Relaxed structures from a DFT study of Ru on C's site in C (Fd-3m)

They can include metastable forms, forms that only their symmetry keeps from distorting, and reference structures, such as a clean host or a free molecule. Many lattices were held, and may come from another functional.

A supercell with the defect (63 C and 1 Ru atoms, charge +1, net moment 1 μB), relaxed in r2SCAN:
64
Lattice="0 0 7.1222 0 -7.1222 0 7.1222 0 0" pbc="T T T"
Ru 0.445 -6.677 0.445
C 4.006 -6.677 0.445
C 2.265 -4.853 0.433
C 0.445 -3.116 0.445
C 4.006 -3.116 0.445
C 5.748 -1.379 0.433
C 5.748 -4.853 0.457
C 2.265 -1.379 0.457
C 3.123 -5.787 1.332
C 1.336 -3.995 1.336
C 4.872 -3.981 1.337
C 3.14 -2.251 1.337
C 6.677 -2.238 1.336
C 4.89 -0.446 1.332
C 6.522 -5.616 1.491
C 1.491 -0.616 1.491
C 4 -4.893 2.228
C 2.231 -3.122 2.231
C 5.782 -3.11 2.231
C 4.012 -1.339 2.228
C 2.257 -6.684 2.257
C 5.756 -6.67 2.257
C 0.433 -4.853 2.265
C 0.457 -1.379 2.265
C 1.332 -5.787 3.123
C 4.877 -5.784 3.136
C 3.115 -4.008 3.115
C 6.676 -3.981 3.14
C 1.337 -2.251 3.14
C 4.897 -2.224 3.115
C 3.136 -0.448 3.136
C 6.681 -0.446 3.123
C 0.445 -6.677 4.006
C 4.006 -6.677 4.006
C 2.229 -4.893 4
C 5.784 -4.893 4.012
C 0.445 -3.116 4.006
C 4.006 -3.116 4.006
C 2.229 -1.339 4.012
C 5.784 -1.339 4
C 3.136 -5.784 4.876
C 6.681 -5.787 4.889
C 1.337 -3.981 4.872
C 4.897 -4.008 4.897
C 6.676 -2.251 4.872
C 3.115 -2.224 4.897
C 1.332 -0.446 4.889
C 4.877 -0.448 4.876
C 0.457 -4.853 5.747
C 0.433 -1.379 5.747
C 2.257 -6.67 5.756
C 5.756 -6.684 5.756
C 4.012 -4.893 5.784
C 2.231 -3.11 5.782
C 5.782 -3.122 5.782
C 4 -1.339 5.784
C 1.491 -5.616 6.522
C 6.522 -0.616 6.522
C 4.89 -5.787 6.681
C 3.14 -3.981 6.675
C 6.677 -3.995 6.676
C 4.872 -2.251 6.675
C 1.336 -2.238 6.676
C 3.123 -0.446 6.681

A supercell with the defect (215 C and 1 Ru atoms, charge +1, net moment 1 μB), relaxed in r2SCAN:
216
Lattice="0 0 10.6834 0 -10.6834 0 10.6834 0 0" pbc="T T T"
Ru 0.448 -10.247 0.442
C 4.013 -10.238 0.445
C 7.56 -10.238 0.445
C 5.787 -8.455 0.445
C 2.27 -8.405 0.434
C 0.445 -6.664 0.445
C 4.024 -6.659 0.444
C 7.55 -6.659 0.447
C 2.23 -4.896 0.445
C 5.787 -4.897 0.445
C 9.344 -4.896 0.445
C 0.445 -3.129 0.445
C 4.024 -3.134 0.447
C 7.55 -3.134 0.444
C 9.302 -1.387 0.432
C 5.787 -1.338 0.445
C 9.303 -8.405 0.458
C 2.272 -1.388 0.46
C 3.129 -9.346 1.332
C 6.673 -9.345 1.338
C 4.9 -7.563 1.336
C 1.336 -7.545 1.337
C 8.423 -7.529 1.341
C 3.122 -5.782 1.337
C 6.669 -5.779 1.336
C 10.235 -5.779 1.339
C 1.339 -4.013 1.339
C 4.905 -4.014 1.337
C 8.452 -4.011 1.336
C 3.152 -2.265 1.341
C 6.673 -2.23 1.336
C 10.238 -2.247 1.336
C 4.901 -0.448 1.338
C 8.445 -0.446 1.332
C 10.086 -9.173 1.488
C 1.497 -0.622 1.498
C 5.787 -10.238 2.228
C 4.01 -8.455 2.227
C 7.553 -8.449 2.232
C 2.229 -6.669 2.229
C 5.785 -6.674 2.228
C 9.339 -6.659 2.234
C 0.445 -4.896 2.23
C 4.011 -4.899 2.229
C 7.563 -4.895 2.229
C 2.235 -3.135 2.235
C 5.789 -3.119 2.228
C 9.345 -3.123 2.228
C 4.021 -1.345 2.233
C 7.564 -1.338 2.227
C 2.263 -10.247 2.263
C 9.314 -10.23 2.26
C 0.433 -8.405 2.27
C 0.459 -1.387 2.271
C 1.332 -9.346 3.129
C 4.9 -9.347 3.12
C 8.43 -9.34 3.144
C 3.116 -7.566 3.117
C 6.671 -7.562 3.121
C 1.336 -5.782 3.122
C 4.897 -5.787 3.118
C 8.452 -5.779 3.122
C 3.122 -4.014 3.122
C 6.677 -4.006 3.118
C 10.237 -4.011 3.122
C 4.904 -2.231 3.121
C 8.458 -2.226 3.116
C 3.146 -0.452 3.147
C 6.674 -0.446 3.12
C 10.242 -0.446 3.129
C 10.233 -7.529 3.151
C 1.342 -2.265 3.152
C 0.445 -10.238 4.013
C 4.02 -10.239 4.02
C 7.555 -10.238 4.019
C 2.227 -8.455 4.01
C 5.785 -8.455 4.009
C 9.342 -8.449 4.02
C 0.444 -6.659 4.024
C 4.007 -6.677 4.007
C 7.564 -6.674 4.009
C 2.229 -4.899 4.011
C 5.787 -4.897 4.008
C 9.345 -4.895 4.011
C 0.447 -3.134 4.024
C 4.01 -3.119 4.01
C 7.567 -3.117 4.007
C 2.233 -1.344 4.021
C 5.789 -1.338 4.009
C 9.347 -1.338 4.01
C 3.12 -9.347 4.9
C 6.672 -9.346 4.902
C 10.236 -9.345 4.901
C 1.336 -7.562 4.9
C 4.897 -7.566 4.897
C 8.453 -7.562 4.903
C 3.118 -5.787 4.897
C 6.676 -5.785 4.898
C 10.237 -5.779 4.904
C 1.337 -4.014 4.905
C 4.898 -4.007 4.898
C 8.456 -4.006 4.897
C 3.121 -2.231 4.904
C 6.677 -2.227 4.896
C 10.238 -2.23 4.9
C 1.338 -0.448 4.901
C 4.903 -0.446 4.903
C 8.454 -0.446 4.899
C 2.228 -10.238 5.787
C 5.787 -10.239 5.787
C 9.345 -10.238 5.787
C 0.445 -8.455 5.787
C 4.009 -8.455 5.785
C 7.564 -8.455 5.789
C 2.229 -6.674 5.785
C 5.787 -6.676 5.787
C 9.345 -6.674 5.788
C 0.445 -4.897 5.787
C 4.008 -4.897 5.787
C 7.566 -4.897 5.787
C 2.229 -3.119 5.789
C 5.787 -3.117 5.787
C 9.345 -3.119 5.785
C 0.445 -1.338 5.787
C 4.01 -1.338 5.789
C 7.564 -1.338 5.785
C 1.338 -9.345 6.673
C 4.902 -9.346 6.671
C 8.454 -9.347 6.674
C 3.121 -7.562 6.671
C 6.677 -7.566 6.677
C 10.238 -7.563 6.673
C 1.336 -5.779 6.669
C 4.898 -5.785 6.676
C 8.456 -5.787 6.677
C 3.118 -4.006 6.677
C 6.676 -4.007 6.676
C 10.237 -4.014 6.669
C 1.336 -2.23 6.674
C 4.896 -2.227 6.677
C 8.452 -2.231 6.67
C 3.119 -0.446 6.675
C 6.671 -0.446 6.671
C 10.235 -0.448 6.673
C 0.446 -6.659 7.55
C 0.443 -3.134 7.55
C 0.445 -10.238 7.56
C 4.019 -10.238 7.555
C 7.553 -10.239 7.553
C 5.789 -8.455 7.564
C 9.346 -8.455 7.563
C 2.232 -8.449 7.553
C 4.009 -6.674 7.564
C 7.567 -6.677 7.566
C 2.229 -4.895 7.563
C 5.787 -4.897 7.566
C 9.345 -4.899 7.562
C 4.007 -3.116 7.567
C 7.564 -3.119 7.564
C 2.227 -1.338 7.564
C 5.785 -1.338 7.564
C 9.341 -1.345 7.552
C 3.144 -9.34 8.429
C 10.241 -9.346 8.445
C 1.341 -7.528 8.422
C 10.232 -2.265 8.422
C 8.427 -0.452 8.427
C 1.331 -0.447 8.445
C 6.674 -9.347 8.454
C 4.903 -7.562 8.453
C 8.457 -7.566 8.457
C 3.122 -5.779 8.452
C 6.677 -5.787 8.456
C 10.237 -5.782 8.452
C 1.336 -4.011 8.452
C 4.897 -4.006 8.456
C 8.451 -4.014 8.452
C 3.116 -2.226 8.458
C 6.67 -2.231 8.452
C 4.899 -0.446 8.454
C 2.259 -10.23 9.314
C 5.787 -10.238 9.345
C 9.311 -10.247 9.311
C 7.563 -8.455 9.346
C 0.457 -8.405 9.303
C 4.02 -8.449 9.341
C 2.235 -6.658 9.339
C 5.789 -6.674 9.345
C 9.345 -6.669 9.345
C 0.445 -4.896 9.344
C 4.011 -4.895 9.345
C 7.563 -4.899 9.345
C 2.229 -3.123 9.345
C 5.785 -3.119 9.345
C 9.339 -3.135 9.339
C 0.43 -1.388 9.302
C 4.01 -1.338 9.347
C 7.552 -1.344 9.341
C 1.49 -9.168 10.083
C 10.076 -0.622 10.077
C 4.901 -9.345 10.236
C 8.444 -9.346 10.242
C 6.673 -7.562 10.238
C 3.151 -7.528 10.233
C 10.237 -7.545 10.237
C 1.338 -5.779 10.235
C 4.904 -5.779 10.237
C 8.452 -5.782 10.237
C 3.122 -4.011 10.238
C 6.669 -4.014 10.237
C 10.235 -4.013 10.235
C 8.421 -2.265 10.232
C 1.335 -2.247 10.238
C 4.9 -2.23 10.238
C 3.129 -0.447 10.243
C 6.672 -0.448 10.236

A supercell with the defect (63 C and 1 Ru atoms, charge +1, net moment 1 μB), relaxed in HSE06 with r2SCAN's correction to the forces for the k-mesh:
64
Lattice="0 0 7.0868 0 -7.0868 0 7.0868 0 0" pbc="T T T"
Ru 0.445 -6.643 0.441
C 3.987 -6.645 0.442
C 2.255 -4.829 0.432
C 0.444 -3.101 0.442
C 3.987 -3.101 0.443
C 5.719 -1.373 0.432
C 5.719 -4.829 0.453
C 2.255 -1.373 0.453
C 3.106 -5.757 1.326
C 1.328 -3.974 1.33
C 4.847 -3.96 1.331
C 3.124 -2.239 1.331
C 6.642 -2.225 1.331
C 4.865 -0.442 1.326
C 6.486 -5.587 1.486
C 1.483 -0.613 1.485
C 2.246 -6.65 2.245
C 5.728 -6.637 2.245
C 3.982 -4.87 2.217
C 2.22 -3.107 2.219
C 5.754 -3.096 2.219
C 3.993 -1.333 2.216
C 0.432 -4.829 2.253
C 0.454 -1.373 2.253
C 1.324 -5.757 3.108
C 4.851 -5.756 3.121
C 3.099 -3.987 3.101
C 6.641 -3.96 3.126
C 1.33 -2.239 3.126
C 4.872 -2.212 3.101
C 3.119 -0.445 3.121
C 6.646 -0.442 3.108
C 0.444 -6.645 3.986
C 3.987 -6.643 3.985
C 2.218 -4.87 3.98
C 5.756 -4.87 3.991
C 0.443 -3.101 3.986
C 3.987 -3.101 3.985
C 2.218 -1.333 3.991
C 5.756 -1.333 3.98
C 1.33 -3.961 4.849
C 6.642 -2.239 4.849
C 3.12 -5.756 4.853
C 6.646 -5.757 4.866
C 4.872 -3.987 4.873
C 3.099 -2.212 4.873
C 1.325 -0.442 4.866
C 4.852 -0.445 4.853
C 5.728 -6.65 5.727
C 2.248 -6.638 5.725
C 0.454 -4.829 5.718
C 0.433 -1.373 5.718
C 3.993 -4.87 5.754
C 2.22 -3.096 5.752
C 5.754 -3.107 5.752
C 3.982 -1.333 5.755
C 1.485 -5.587 6.487
C 6.488 -0.613 6.49
C 4.865 -5.757 6.648
C 3.124 -3.961 6.642
C 6.642 -3.974 6.644
C 1.329 -2.225 6.644
C 4.847 -2.239 6.643
C 3.106 -0.442 6.648

A supercell with the defect (63 C and 1 Ru atoms, charge +1, net moment 1 μB), relaxed in PBEsol with r2SCAN's correction to the forces for the k-mesh:
64
Lattice="0 0 7.1099 0 -7.1099 0 7.1099 0 0" pbc="T T T"
Ru 0.445 -6.666 0.444
C 4 -6.666 0.444
C 2.261 -4.851 0.436
C 0.445 -3.111 0.444
C 4 -3.111 0.444
C 5.74 -1.372 0.436
C 5.74 -4.851 0.451
C 2.261 -1.372 0.451
C 3.118 -5.777 1.333
C 1.332 -3.99 1.333
C 4.864 -3.975 1.337
C 3.133 -2.244 1.337
C 6.665 -2.229 1.333
C 4.879 -0.443 1.333
C 6.503 -5.614 1.495
C 1.494 -0.605 1.495
C 3.995 -4.885 2.225
C 2.227 -3.117 2.225
C 5.774 -3.106 2.225
C 4.006 -1.338 2.225
C 2.261 -6.674 2.259
C 5.74 -6.659 2.259
C 0.437 -4.851 2.259
C 0.453 -1.372 2.259
C 1.332 -5.777 3.12
C 4.864 -5.773 3.135
C 3.109 -3.999 3.111
C 6.662 -3.975 3.135
C 1.335 -2.244 3.135
C 4.888 -2.22 3.111
C 3.133 -0.446 3.135
C 6.665 -0.443 3.12
C 0.445 -6.666 3.998
C 4 -6.666 3.998
C 2.227 -4.885 3.993
C 5.774 -4.885 4.004
C 0.445 -3.111 3.998
C 4 -3.111 3.998
C 2.227 -1.338 4.004
C 5.774 -1.338 3.993
C 3.133 -5.773 4.866
C 6.665 -5.777 4.88
C 1.335 -3.975 4.866
C 4.888 -3.999 4.89
C 3.109 -2.22 4.89
C 6.662 -2.244 4.866
C 1.332 -0.443 4.88
C 4.864 -0.446 4.866
C 2.261 -6.659 5.738
C 5.74 -6.674 5.738
C 0.453 -4.851 5.738
C 0.437 -1.372 5.738
C 4.006 -4.885 5.772
C 2.227 -3.106 5.772
C 5.774 -3.117 5.772
C 3.995 -1.338 5.772
C 1.494 -5.614 6.505
C 6.503 -0.605 6.505
C 4.879 -5.777 6.667
C 3.133 -3.975 6.664
C 6.665 -3.99 6.667
C 1.332 -2.229 6.667
C 4.864 -2.244 6.664
C 3.118 -0.443 6.667
